With DFT-r2SCAN, we obtain for Pd5Au2Cu (I4/mmm) a computed energy gap of 0.00 eV.

Calculations on In2Ga3P2Bi3 (R3m) with DFT-HSE06 yield a computed energy gap of 0.00 eV.

With DFT (LDA), we obtain for C3 Ge1 Si4 (Pmm2) a computed energy gap of 0.00 eV.

Calculations on K1 Rh1 Te2 (C2/m) with DFT-HSE06 yield a computed energy gap of 0.98 eV.

Calculations on B19′ TiPd with DFT-HSE06 yield a computed energy gap of 0.00 eV.

With rVV10, we obtain for Zr3S3Se2Te (Cm) a computed energy gap of 0.00 eV.

With vdW-DF3-opt1, we obtain for Al1 N2 Sc1 (P4/mmm) (at a pressure of 1.5 GPa) a computed energy gap of 0.66 eV.

As measured, Ga2O3 (β, C2/m) has a band gap of 5.0 eV. Calculations on gallium sesquioxide (Pnma) with B3LYP+SOC yield a computed energy gap of 3.67 eV.

With DFT-r2SCAN, we obtain for Cu3SbTe4 (C2/m) a computed energy gap of 0.00 eV.

With GAM, we obtain for Cu1 P2 Pt1 Sr2 (Amm2) a computed energy gap of 0.00 eV.

With DFT-HSE06, we obtain for A15 Cr3Pt (at a pressure of 3 GPa) a computed energy gap of 0.00 eV.

Calculations on Ga3 Mg1 Pt1 (I4mm) with AM05 yield a computed energy gap of 0.00 eV.

Calculations on Cs2CaCl4 (I4/mmm) with DD-RSH-CAM yield a computed energy gap of 8.70 eV.

Calculations on double perovskite Sr2AlTaO6 (Fm-3m) with HSEsol yield a computed energy gap of 5.08 eV.

As measured, unstrained Al1 Zr2 (phase not stated) has a band gap of 0 eV (metallic, no gap). With HISS, we obtain for Al1 Zr2 (I4/mcm) (lattice fixed to that of Zr2Si) a computed energy gap of 0.00 eV.

Calculations on Hf1 Pt2 Sc2 (P-3m1) with HSEsol yield a computed energy gap of 0.00 eV.

Calculations on Cd2 Hg2 Te5 Zn1 (Imm2) with Hartree-Fock yield a computed energy gap of 6.59 eV.

With CAM-B3LYP, we obtain for AlB3N4 (P-43m) a computed energy gap of 8.37 eV.

With DFT-HSE06, we obtain for CaSn2Se3 (Immm) (+2.25% shear strain between [001] and [010]) (remark: doubtful: the cells may differ in a second way, such as a distortion that only some of them made, so their differences needn't come from the stated change) a computed energy gap of 0.86 eV.

Calculations on Mo1 Ni3 (Pm-3n) with rSCAN yield a computed energy gap of 0.00 eV.

As measured, unstrained Ca2V2O7 (P-1) has a band gap of 2.67 eV (powder, UV-visible absorption edge). With HSEsol, we obtain for calcium pyrovanadate (P-1) (+2% biaxial strain in (001), no Poisson relaxation) a computed energy gap of 4.43 eV.

Calculations on Ag1 Bi1 Cl6 Fr2 (Fm-3m) with r2SCAN+D3(BJ)-ATM yield a computed energy gap of 2.19 eV.

Calculations on Li1 Sc1 Te2 (P3m1) with DD-r2SCANH yield a computed energy gap of 1.54 eV.

With DFT-HSE06, we obtain for Al1 Li1 O6 Si2 (C222) a computed energy gap of 6.85 eV.

With HISS+SOC, we obtain for Ga5 Pd1 Sc3 (P-62m) a computed energy gap of 0.00 eV.

Calculations on Ga3 In1 P4 (R3m) (lattice fixed to that of InGa3As4) with DFT (LDA) yield a computed energy gap of 0.30 eV.

With HSEsol, we obtain for Cr2 Hf6 In3 Nb1 (Cmmm) a computed energy gap of 0.00 eV.

Calculations on N2 O3 Zr3 (Cmcm) with DFT-HSE06 yield a computed energy gap of 4.08 eV.

When unstrained Ga1 K1 S4 Sn1 (cubic, Pa-3) is measured, the band gap is 2.1 eV. Calculations on Ga1 K1 S4 Sn1 (I-4) (biaxial ε_∥ = +1.5%, (001) plane) with rev-vdW-DF2 yield a computed energy gap of 2.20 eV.

When unstrained AlSb (F-43m) is measured, the band gap is 1.58 eV (indirect). With DFT-HSE06, we obtain for aluminium antimonide (biaxial ε_∥ = -1.2%, (001) plane) a computed energy gap of 1.68 eV.

Calculations on InBNP (P3m1) (at 2.5 GPa) with MS1 yield a computed energy gap of 0.19 eV.

With DFT-PBEsol, we obtain for Al1 Ta8 (I4/mmm) (+1% biaxial strain in (001), no Poisson relaxation) a computed energy gap of 0.00 eV.